Calculated properties

We ran PBEsol on tetragonal Fe<sub>2</sub>PtPd<sub>9</sub> (P4/mmm) and found that its volume is 14 Å³ per atom.

We ran MACE-MPA-0 (machine-learned potential) on orthorhombic GaVO<sub>4</sub> (Cmmm) (P = 15 GPa) and found that its volume is 10 Å³ per atom.

When CoCuAl5 (Cm) (+0.5% biaxial strain in the (010) plane) is calculated with PBEsol, the volume is 14 Å³ per atom.

We ran rVV10 on As1 Br1 Ni2 (P3m1, #156) (P = 4 GPa) and found that its volume is 18 Å³ per atom.

When tetragonal YScGaN<sub>3</sub> (I4mm) is calculated with PBE, the volume is 12 Å³ per atom.

We ran PBE on orthorhombic Ag<sub>5</sub>CuIn<sub>2</sub> (Pmm2) and found that its volume is 18 Å³ per atom.

We ran GFN1-xTB (tight binding) on trigonal Mo<sub>4</sub>S<sub>5</sub>Se<sub>3</sub> (P3m1) (remark: doubtful: it relaxed to a cell whose proportions differ from the given one's by over 8%) and found that its volume is 19 Å³ per atom.

When GeSiO4 (P21212) (at 2 GPa) is calculated with PET-OMAD-S (machine-learned potential), the volume is 8 Å³ per atom.

When rhombohedral GeSi<sub>4</sub> (R-3m) is calculated with GFN1-xTB (tight binding), the volume is 22 Å³ per atom.

When trigonal Hg<sub>2</sub>Zn<sub>6</sub>S<sub>7</sub>Se (P3m1) (+2% (11-20) biaxial strain) is calculated with Stillinger-Weber (force field), the volume is 22 Å³ per atom.

When monoclinic ScAlN<sub>2</sub> (C2/m) is calculated with r2SCAN+D3(BJ), the volume is 10 Å³ per atom.

We ran PET-OMAD-S (machine-learned potential) on trigonal SiC<sub>2</sub> (P-3m1) and found that its volume is 9 Å³ per atom.

We ran PET-MAD-S 1.6 (machine-learned potential) on cubic HfSiO<sub>4</sub> (F-43m) and found that its volume is 23 Å³ per atom. Experimentally, HfSiO4 (I41/amd) has a volume of 10.73 Å³/atom (diffraction).

We ran optB88-vdW on hexagonal SbF<sub>5</sub> (P6<sub>3</sub>/mmc) and found that its volume is 15 Å³ per atom.

When tetragonal WMoS<sub>6</sub> (P4/mmm) is calculated with PET-OMAD-S (machine-learned potential), the volume is 25 Å³ per atom.

We ran GFN1-xTB (tight binding) on orthorhombic WMoSe<sub>6</sub> (Pmma) (P = 1 GPa) (remark: doubtful: it relaxed to a cell whose proportions differ from the given one's by over 8%) and found that its volume is 31 Å³ per atom.

We ran PET-OMat-S (machine-learned potential) on monoclinic IrNi<sub>2</sub>Cu<sub>2</sub>Al<sub>5</sub> (Cm) (-2% (001) biaxial strain) and found that its volume is 14 Å³ per atom.

When trigonal Bi<sub>2</sub>SbS<sub>3</sub> (P3m1) is calculated with LDA, the volume is 25 Å³ per atom.

We ran MACE-MPA-0 (machine-learned potential) on LiNbO3-type TiFeO<sub>3</sub> and found that its volume is 11 Å³ per atom. When TiFeO3 (R-3) is measured, the volume is 10.53 Å³/atom (diffraction).

We ran rVV10 on tetragonal Ge<sub>2</sub>STe (P4/mmm) (P = 6 GPa) and found that its volume is 23 Å³ per atom.

When tetragonal RuNi<sub>3</sub>Si<sub>8</sub> (P4/mmm) is calculated with r2SCAN, the volume is 13 Å³ per atom.

We ran r2SCAN+D3(BJ) on monoclinic MgSn<sub>5</sub>O<sub>6</sub> (Pm) (P = 7.5 GPa) and found that its volume is 15 Å³ per atom.

When CuCo2CrO4 (C2/m) (+0.5% biaxial strain in the (001) plane) is calculated with PBEsol, the volume is 10 Å³ per atom.

When alpha-Ti is calculated with EAM (force field), the volume is 18 Å³ per atom. Experiment gives it a volume of 17.66 Å³/atom (diffraction).